Computed values

## TaWSn<sub>2</sub>S<sub>8</sub> [Pmm2]
r²SCAN+rVV10 results
mean density of states in a window of roughly ±0.4 eV centred on E<sub>F</sub>: 0.301 states/eV per atom

## cubic caesium lead iodide
PET-OMAD-S+D3(BJ) (machine-learned potential) results
remark: without LO-TO splitting
highest phonon wavenumber at q = 0 (without LO–TO splitting): 97 cm⁻¹

## ScVPt<sub>2</sub> [Amm2]
PBEsol results
computed band gap: 0.00 eV

## Mn<sub>3</sub>AuZn<sub>2</sub> [P-3m1]
SevenNet-l3i5 (machine-learned potential) results
cell volume per atom: 14.7 Å3/atom

## mercury(II) bromide [P4<sub>2</sub>/nmc], (001) plane strained biaxially by -3%
rev-vdW-DF2 results
remark: without LO-TO splitting
highest phonon wavenumber at q = 0 (without LO–TO splitting): 170 cm⁻¹

## beta-brass (CuZn) [Pm-3m]
r²SCAN results
cell volume per atom: 12.6 Å3/atom
experimental value: volume 12.77 Å³/atom (diffraction)

## tetragonal barium titanium oxide [P4mm], (001) plane strained biaxially by +0.75%
PET-OMAD-S (machine-learned potential) results
lowest optical phonon frequency at Γ (imaginary shown as negative): -173.3 cm⁻¹

## ReWS<sub>2</sub>Se<sub>2</sub> [P-6m2]
r²SCAN results
magnetization M: 0.11 μB per atom

## CoNiSi4 [R-3m], -2% biaxial strain in the (0001) plane
r²SCAN results
cell volume per atom: 12.3 Å3/atom

## ordered Ga<sub>0.5</sub>In<sub>0.5</sub>N [P-4m2], at p = 1.5 GPa
PBEsol results
computed direct gap E<sub>g</sub>,dir: 0.404 eV
experimental value: Ga0.5In0.5N (alloy, wurtzite, P63mc): band gap 1.75 eV (film, 295 K, optical absorption)

## Ca<sub>7</sub>NiIr<sub>2</sub>O<sub>12</sub> [R32]
PBE+U results
lattice parameter along the a axis: 9.328 Å
unit-cell edge length c: 11.14 Å

## AgCuNiSn [Pmm2], -3% uniaxial strain parallel to [001]
vdW-DF-C09 results
mean density of states in a window of roughly ±0.2 eV centred on E<sub>F</sub>: 0.456 states/eV per atom

## ordered CaGa<sub>0.5</sub>In<sub>0.5</sub> [Amm2]
PBEsol results
formation energy per atom: -0.47 eV per atom

## indium(III) arsenide, (001) plane strained biaxially by -1.5%
MACE-MPA-0 (machine-learned potential) results
cell volume per atom: 29.4 Å3/atom
experimental value: unstrained InAs (F-43m): volume 27.79 Å³/atom (diffraction)

## MoWCO [P3m1]
PBE results
formation energy per atom: -0.28 eV per atom

## Ni<sub>2</sub>NBr [P-4m2], fixed Ni<sub>2</sub>NCl cell
LDA results
mean density of states in a window of roughly ±0.2 eV centred on E<sub>F</sub>: 0.789 states/eV per atom
mean Fermi velocity ⟨v<sub>F</sub>⟩: 1.910 10⁵ m/s

## NaBe<sub>3</sub>CoF<sub>9</sub> [Cc]
PBE+U results
formation energy per atom: -3.23 eV per atom

## iron monosilicide [P6<sub>3</sub>/mmc], starting prototype: NiAs
PBE results
remark: doubtful: it includes the strain energy of another functional's geometry
formation energy per atom: -0.27 eV per atom
experimental value: FeSi (P213): formation enthalpy -19 kcal/mol, or -0.412 eV/atom (298 K)

## Sr<sub>2</sub>ZrRuO<sub>6</sub> [P4/mmm], at p = 10 GPa
MACE-MPA-0 (machine-learned potential) results
cell volume per atom: 13.0 Å3/atom

## ordered W<sub>0.125</sub>Mo<sub>0.875</sub>N [P-6m2], +0.5% uniaxial strain parallel to [0001]
PBEsol results
lattice parameter along the a axis: 2.830 Å
unit-cell edge length c: 22.75 Å
mass per unit volume: 10.18 g/cc
mean nearest-neighbour distance: 2.145 Å
shortest N–X distance (X in the first shell): 2.122 Å
longest N bond length in the first coordination shell: 2.232 Å

## GaAlO3 [Cm], +2% uniaxial strain along [001]
HSE06@PBE results
computed band gap: 4.88 eV
experimental value: GaAlO3 (alloy, R-3c): band gap 6.45 eV (film, XPS energy-loss onset)

## CsBiO<sub>2</sub> [R-3m]
PBE results
m<sub>h</sub>* (harmonic average over directions): 1.588 m_e

## antimony(III) sulfide [P-3m1]
PBE+D3(BJ) results
single-crystal elastic constant C33: 42.52 GPa
single-crystal elastic constant C44: 11.47 GPa
ν (Hill average): 0.284

## Ag<sub>3</sub>Cu<sub>3</sub>Sn<sub>2</sub> [Pm], (001) plane strained biaxially by -1.5%
PBEsol results
longest Sn bond length in the first coordination shell: 2.977 Å
perpendicular strain ε<sub>⊥</sub> along the (001) normal: 1.744 %

## PtPdNi<sub>2</sub> [C2/m], -1% uniaxial strain parallel to [100]
EAM (force field) results
cell volume per atom: 12.8 Å3/atom

## HfCoGa [P-62m], (10-10) plane strained biaxially by -1.5%
SevenNet-l3i5 (machine-learned potential) results
cell volume per atom: 15.2 Å3/atom

## Hf3N2 [R3m], +0.8% biaxial strain in the (10-10) plane
CHGNet 0.3.0 (machine-learned potential) results
strain energy E<sub>s</sub>: 1.151 meV/atom
mean in-plane stress (negative in compression): 1.671 GPa

## WAsI [P-6m2]
optB88-vdW results
computed band gap: 0.00 eV

## ordered WS<sub>0.5</sub>Se<sub>1.5</sub>, isolated sheet, uniaxially strained in-plane by +3%, normal to a shortest lattice vector, remaining dimensions unchanged
HSE06@PBE results
computed direct gap E<sub>g</sub>,dir: 1.890 eV

## TiAl<sub>3</sub>C<sub>3</sub> [P6<sub>3</sub>/mmc]
PET-OMAD-S (machine-learned potential) results
bulk elastic modulus: 174 GPa

## ordered In<sub>0.75</sub>Sc<sub>0.25</sub>N [Pc], fixed In<sub>3</sub>AlN<sub>4</sub> cell
PBE results
computed band gap: 1.06 eV

## NbWGe2Si2 [Cm], -1% biaxial strain in the (001) plane
PBE+SOC results
mean density of states in a window of roughly ±0.2 eV centred on E<sub>F</sub>: 0.277 states/eV per atom